rhombohedral Al₅As₂Sb₃ (112̄0) surface (R3m), 8.4 Å thick film by HSE06 -> theoretical energy gap 1.4 eV
trigonal Hg₂SeTe₃Zn₂ (112̄0) surface (P3m1), 4.4 Å thick film by WC -> theoretical energy gap 2.1 eV
hexagonal BaGa (112̄0) surface (P6₃/mmc), 14.0 Å thick film by r²SCAN -> theoretical energy gap 0.0 eV
CsAcSSe (R3m), (11-20) surface, 6.7 Å film by HSE06 -> theoretical energy gap 2.7 eV
tetragonal NNbZr (P4/nmm) by HSE12s -> theoretical energy gap 0.0 eV
trigonal KScSe₂ (101̄0) surface (P3̄m1), 13.6 Å thick film by r²SCAN -> theoretical energy gap 2.0 eV
cubic Mn₃Pt (Pm3̄m) by WC -> theoretical energy gap 0.0 eV; vs observed: Mn3Pt (cubic L1_2, Pm-3m): band gap 0 eV (metallic, no gap)
monoclinic Br₅Cs₂IPb₂ (Cm) by GGA-PBEsol -> theoretical energy gap 2.5 eV
monoclinic In₆S₃Se₂Te (Cm), freestanding sheet, 2-layer-thick film by rev-vdW-DF2 -> theoretical energy gap 1.0 eV
AuSn, (110) thin film, approximately 15 Å thick, with In on the outermost Sn sites by HSE06 -> theoretical energy gap 0.0 eV
tetragonal Ga₂GeMgN₄ (100) surface (I4̄2m), 6.9 Å thick film by PBEsol+D3 -> theoretical energy gap 0.0 eV
orthorhombic Fe₅Ni₃PdPt (010) surface (Amm2), 5.4 Å thick film by GGA-PBEsol -> theoretical energy gap 0.0 eV
tetragonal Cu₂Pd₅Ti (100) surface (I4/mmm), 9.8 Å thick film by HSE12 -> theoretical energy gap 0.0 eV
tetragonal Ba₂GaSr (110) surface (P4/mmm), 5.8 Å thick film by r²SCAN -> theoretical energy gap 0.0 eV
In2Ga2NAs3 (Pmm2) by HSE06 -> theoretical energy gap 0.0 eV
Ga2Al5N7 (C2/m), (001) surface, 12.8 Å film by r2SCAN+D3(BJ)+SOC -> theoretical energy gap 2.2 eV
orthorhombic As₂CsNaPt (100) surface (Cmcm), 10.2 Å thick film by AM05 -> theoretical energy gap 0.5 eV
CaCu4Zn4 (I4/m) by GGA-PBEsol -> theoretical energy gap 0.0 eV
rhombohedral CoCuPt₂ (112̄0) surface (R3m), 4.0 Å thick film by PBEsol+DMFT -> theoretical energy gap 0.0 eV
Ti3InN (C2/m), (010) surface, 6.2 Å film by r²SCAN -> theoretical energy gap 0.0 eV
monoclinic BiSe₂ (C2/m), freestanding sheet, 3-layer-thick film by HSE06+D3 -> theoretical energy gap 1.4 eV
Y2Pt6Al (C2/m), (001) surface, 6.0 Å film by HSE06 -> theoretical energy gap 0.0 eV
WMo3Se4Te4 (Cm), sheet, 2 layers by HSEsol -> theoretical energy gap 1.3 eV
AlCoCuIr, (110) thin film, approximately 8 Å thick, with Ru on the outermost Al sites by HSE03 -> theoretical energy gap 0.0 eV